Computed values

Ca2Au5Al2 (space group P4/mmm), -1% biaxial strain in the (100) plane | r2SCAN | lattice constant c: 8.540 Å | density: 10.25 g/cm³ | mean distance to the nearest neighbour: 2.701 Å | shortest distance from Au to its first shell of neighbours: 2.509 Å | longest distance from Au to its first shell of neighbours: 3.258 Å | strain normal to the (100) plane: 1.079 %
Li2BaSiO4 (space group No. 121), on the lattice of Li2BaGeO4 | rigid-ion Morse (force field) | bulk modulus: 59 GPa
LiSb3O4Br2 (space group No. 38), +2% biaxial strain in the (100) plane | MACE-MPA-0 (machine-learned potential) | energy relative to the unstrained cell: 4.239 meV/atom | mean in-plane stress, positive in tension: 1.730 GPa
FePtPd3Mn3 (space group No. 25) | SevenNet-0 (machine-learned potential) (remark: not the ground state) | volume: 13.9 Å³/atom
Al2TiO5 (space group Pnnm), +3% biaxial strain in the (010) plane | PET-MAD-S 1.6 (machine-learned potential) | energy relative to the unstrained cell: 17.88 meV/atom | mean in-plane stress, positive in tension: 7.886 GPa
Nb2Ta2S5Se3 (space group No. 156), at 3 GPa | r²SCAN+D3(BJ) | lattice constant a: 3.371 Å | lattice constant c: 23.30 Å | density: 6.842 g/cm³ | mean distance to the nearest neighbour: 2.487 Å
BeCu2SnS4 (space group I-42m) | r2SCAN | theoretical band gap: 0.37 eV
In5AuAlN7 (space group No. 160) | r2SCAN | density: 8.834 g/cm³ | mean distance to the nearest neighbour: 2.273 Å | lattice constant a: 3.229 Å | lattice constant c: 55.95 Å | mean distance from the Au site to its 6 nearest neighbours: 2.328 Å
TiW2AlC2 (space group No. 194), -1.5% biaxial strain in the (0001) plane | PBEsol | volume: 11.7 Å³/atom
Pb4SiGe3 (space group No. 160) | PBEsol | formation energy: 0.33 eV/atom
In2Al3AsSb4 (space group R3m) | r2SCAN | bulk modulus: 53 GPa
UNi4Sn (space group No. 216) | optB88-vdW (remark: doubtful) | formation energy: -0.24 eV/atom
alpha-GeTe (space group R3m), +3% shear strain between [1-100] and [11-20] | HSE06 | theoretical band gap: 0.46 eV; vs experiment: unstrained GeTe (distorted rock salt, R3m): band gap 0.6 eV
H4Hg2N2BrCl (space group No. 25), +2.4% biaxial strain in the (001) plane | DD-r²SCANH | theoretical band gap: 4.36 eV
V6MoFe (space group No. 65) | SCAN+rVV10 | volume: 12.8 Å³/atom
SnO (space group No. 62) | r²SCAN+rVV10 | shear modulus (Hill average): 14.70 GPa | Young's modulus (Hill average): 35.75 GPa | Poisson's ratio (Hill average): 0.216
SrGeS2 (space group No. 123) | LDA | lowest optical phonon at the zone centre (negative if imaginary): -175.2 cm⁻¹
Na3TaSe4 (space group No. 121), on the lattice of Na3TaS4 | SCAN0 | theoretical band gap: 4.10 eV
Ag8Cd (space group No. 139) | MACE-MPA-0 (machine-learned potential) | bulk modulus: 78 GPa
Eu2HgSeTe2 (space group No. 139) | r2SCAN | formation energy: -1.35 eV/atom
CsCd4Bi3 (space group No. 123), -1.2% uniaxial strain along [110] | HSE06 | density of states within about 0.2 eV of the Fermi level: 0.080 states/eV per atom
Hg4MgSe4Te (space group No. 44) | r2SCAN | density: 6.971 g/cm³ | mean distance to the nearest neighbour: 2.673 Å | lattice constant a: 4.428 Å | lattice constant b: 4.430 Å | lattice constant c: 30.85 Å | mean distance from the Mg site to its 4 nearest neighbours: 2.680 Å
Nb2AlN (space group No. 194), +2.4% biaxial strain in the (10-10) plane, other dimensions held | r2SCAN | density of states within about 0.2 eV of the Fermi level: 0.282 states/eV per atom | energy relative to the unstrained cell: 22.87 meV/atom | mean in-plane stress, positive in tension: 10.36 GPa
Be6CdHgS8 (space group No. 216) | r²SCAN-L (remark: doubtful: it includes the strain energy of another functional's geometry) | formation energy: -0.89 eV/atom